DFT results

When monoclinic Sc2GdK3O6 (C2/m) is calculated with PBEsol ΔSCF, scaled to measurement, the estimated E_abs (Ce³⁺, lowest 4f→5d) is 2.14 eV.

We ran PBEsol ΔSCF, scaled to measurement on monoclinic GdLiKF5 (P2_1/c) and found that its estimated E_abs (Ce³⁺, lowest 4f→5d) is 4.13 eV.

When trigonal Ca3SrLi6P2N8 (P-3m1) is calculated with PBEsol ΔSCF, scaled to measurement (remark: in a strongly distorted host), the estimated E_abs (Ce³⁺, lowest 4f→5d) is 1.41 eV.

We ran PBEsol ΔSCF, scaled to measurement on Na2Li2Sr2CaSi2N6 (Cm) and found that its estimated E_abs (Ce³⁺, lowest 4f→5d) is 1.97 eV.

We ran r2SCAN+U ΔSCF, scaled to measurement on Y2ThSiON4 (Cmc21) and found that its estimated E_abs (Ce³⁺, lowest 4f→5d) is 1.71 eV.

When rhombohedral LuRbO2 (R-3m) is calculated with PBEsol ΔSCF, scaled to measurement, the estimated E_abs (Ce³⁺, lowest 4f→5d) is 2.19 eV.

When dolomite CaMgC2O6 (R-3) is calculated with PBEsol ΔSCF, scaled to measurement, the estimated E_abs (Ce³⁺, lowest 4f→5d) is 4.01 eV.

We ran PBEsol ΔSCF, scaled to measurement on tetragonal Be2Y2SiO7 (P-42_1m) and found that its estimated E_abs (Ce³⁺, lowest 4f→5d) is 3.26 eV.

When monoclinic LuGdRb2O4 (P2/m) is calculated with PBEsol ΔSCF, scaled to measurement, the estimated E_abs (Ce³⁺, lowest 4f→5d) is 2.30 eV.

When monoclinic Mg11Y2Sr3Li2N12 (C2/m) is calculated with r2SCAN+U ΔSCF, scaled to measurement, the estimated E_abs (Ce³⁺, lowest 4f→5d) is 1.71 eV.

We ran PBEsol ΔSCF, scaled to measurement on cubic Sr4LiB3N6 (Im-3m) and found that its estimated E_abs (Ce³⁺, lowest 4f→5d) is 2.79 eV.

When tetragonal AlSr3O4F (I4/mcm) is calculated with r2SCAN+U ΔSCF, scaled to measurement, the estimated E_abs (Ce³⁺, lowest 4f→5d) is 3.33 eV.

We ran r2SCAN+U ΔSCF, scaled to measurement on tetragonal Al3BaLiN4 (I4_1/a) and found that its estimated E_abs (Ce³⁺, lowest 4f→5d) is 2.29 eV.

When tetragonal CaCs2H4 (I4/mmm) is calculated with r2SCAN+U ΔSCF, scaled to measurement, the estimated E_abs (Ce³⁺, lowest 4f→5d) is 2.27 eV.

When BaCaSiO4 (P3) is calculated with PBEsol ΔSCF, scaled to measurement (remark: in a strongly distorted host), the estimated E_abs (Ce³⁺, lowest 4f→5d) is 3.28 eV.

We ran PBEsol ΔSCF, scaled to measurement on orthorhombic Gd2O5C (Cmcm) and found that its estimated E_abs (Ce³⁺, lowest 4f→5d) is 3.28 eV.